{"compound": "rhombohedral AlGaS3", "space_group": "R32", "method": "DFT (LDA)", "hole eff. mass (directional harmonic avg.) [mₑ]": 0.574, "VRH shear modulus G [GPa]": 46.08, "E_Hill [GPa]": 120.3, "elastic stiffness constant C11 [GPa]": 176.0, "elastic stiffness constant C12 [GPa]": 78.83}
{"compound": "CsCl-type LiAg", "space_group": "Pm-3m", "method": "DFT-r2SCAN", "density of states N(E) averaged over approximately E_F ± 0.2 eV [states/eV per atom]": 0.273}
{"compound": "orthorhombic NbMoSi4", "space_group": "Cmmm", "system": "at the lattice parameters of CoMoSi4", "method": "DFT-PBEsol", "density of states N(E) averaged over approximately E_F ± 0.2 eV [states/eV per atom]": 0.259, "VRH shear modulus G [GPa]": 194.3, "E_Hill [GPa]": 476.2}
{"compound": "Al4NPSb2", "space_group": "R3m", "method": "DFT-PBEsol", "ΔE_f [eV atom⁻¹]": -0.13}
{"compound": "monoclinic Re2S3Se", "space_group": "Pm", "method": "PBE+D3(BJ)", "average distance from the Re site to its 6 nearest neighbors [Å]": 2.439}
{"compound": "monoclinic Hf4S5Se2Te", "space_group": "Cm", "method": "DFT-PBEsol", "ΔE_f [eV atom⁻¹]": -1.42}
{"compound": "cubic titanium nitride", "space_group": "Fm-3m", "system": "at the lattice parameters of ScN", "method": "DFT-PBEsol", "elastic stiffness constant C44 [GPa]": 138.2, "ν_VRH": 0.156, "speed of sound (longitudinal, polycrystalline) [km s⁻¹]": 7.830, "polycrystalline transverse sound velocity [km s⁻¹]": 4.998, "Debye temperature Θ_D from the average sound velocity [K]": 732.6, "lab value": "unstrained TiN (B1, Fm-3m): Debye temperature = 636 K (calorimetric, computed per mole of metal atoms only, low-temperature specific heat); unstrained TiN (Fm-3m): Poisson's ratio = 0.22, longitudinal speed of sound = 9.4 km/s (Brillouin scattering), transverse speed of sound = 5.72 km/s (Brillouin scattering); unstrained TiN (cubic, Fm-3m): C44 = 163 GPa"}
{"compound": "NaFeMnO4", "space_group": "Imma", "system": "-0.75% uniaxial strain along [001]", "method": "PET-OMat-S (machine-learned potential)", "cell volume per atom [Å^3/atom]": 11.6}
{"compound": "monoclinic zinc metasilicate", "space_group": "C2/m", "method": "DFT-PBEsol", "computed minimum direct energy gap [eV]": 2.872}
{"compound": "monoclinic Al4SbPAs2", "space_group": "Pm", "method": "DFT-PBEsol", "speed of sound (longitudinal, polycrystalline) [km s⁻¹]": 5.755, "polycrystalline transverse sound velocity [km s⁻¹]": 3.221, "Debye temperature Θ_D from the average sound velocity [K]": 371.3}
{"compound": "NiAs-type titanium monoselenide", "method": "DFT-r2SCAN", "remark": "without LO-TO splitting", "highest-frequency Γ mode without LO–TO splitting [cm^-1]": 264}
{"compound": "cubic Co2RuSi", "space_group": "Fm-3m", "method": "PBE+D2", "magnetization M [μB/atom]": 0.95}
{"compound": "InGa3Se4", "space_group": "P3m1", "method": "PET-OMat-S+D3(BJ) (machine-learned potential)", "elastic stiffness constant C44 [GPa]": 9.65, "ν_VRH": 0.253}
{"compound": "orthorhombic WTiO4", "space_group": "Cmmm", "method": "DFT-PBE", "remark": "doubtful: it includes the strain energy of another functional's geometry", "ΔE_f [eV atom⁻¹]": -2.39}
{"compound": "hexagonal Cs2TiGe3O9", "space_group": "P6_3/m", "system": "(0001) biaxial strain, ε = +0.75%", "method": "DFT-PBE", "a-axis lattice constant [Å]": 7.373, "c [Å]": 10.51, "D_calc [g/cm^3]": 4.535, "mean nearest-neighbor separation [Å]": 1.966, "shortest O nearest-neighbour distance [Å]": 1.743, "longest O–neighbour distance in the first coordination sphere [Å]": 1.825, "lab value": "unstrained Cs2TiGe3O9 (P63/m): a = 7.191, c = 10.36 Å (diffraction)"}
{"compound": "Cd2ZnS2Se", "space_group": "Imm2", "system": "+3% uniaxial strain along [100]", "method": "DFT-PBEsol", "longest Zn–neighbour distance in the first coordination sphere [Å]": 2.476, "mean transverse normal strain [%]": -1.032}
{"compound": "orthorhombic B5N2As3", "space_group": "Imm2", "system": "P = 12 GPa", "method": "DFT-PBE", "longest B–neighbour distance in the first coordination sphere [Å]": 1.728, "volume change [%]": -5.802}
{"compound": "orthorhombic TmCrB4", "space_group": "Pbam", "method": "DFT-PBE", "cell volume per atom [Å^3/atom]": 9.5}
{"compound": "MgCd2S3", "space_group": "P63mc", "system": "+2% biaxial strain in the (10-10) plane, other dimensions held", "method": "DFT (LDA)", "computed minimum direct energy gap [eV]": 1.214}
{"compound": "orthorhombic W2IrAg", "space_group": "Pmm2", "method": "PET-OMat-S (machine-learned potential)", "remark": "without LO-TO splitting", "highest-frequency Γ mode without LO–TO splitting [cm^-1]": 217}
{"compound": "MnHgSSe", "space_group": "R3m", "method": "DFT (LDA)", "remark": "not the ground state", "cell volume per atom [Å^3/atom]": 23.8}
{"compound": "monoclinic Sn2CSiO8", "space_group": "C2", "method": "MACE-MPA-0+D3(BJ) (machine-learned potential)", "remark": "doubtful: it relaxed to a cell whose proportions differ from the given one's by over 8%", "VRH shear modulus G [GPa]": 14.07, "E_Hill [GPa]": 34.05, "ν_VRH": 0.210, "speed of sound (longitudinal, polycrystalline) [km s⁻¹]": 2.961, "polycrystalline transverse sound velocity [km s⁻¹]": 1.793, "Debye temperature Θ_D from the average sound velocity [K]": 252.1}
{"compound": "orthorhombic SnGeN2", "space_group": "Ima2", "system": "(010) biaxial strain, ε = +1.5%", "method": "PBE0@PBE", "computed minimum direct energy gap [eV]": 2.893}
{"compound": "monoclinic hafnium silicate", "space_group": "P2", "system": "-2.25% [010] uniaxial strain, lateral dimensions fixed", "method": "DFT-PBEsol", "strain energy [meV atom⁻¹]": 4.077, "uniaxial stress (tension positive) [GPa]": -2.796}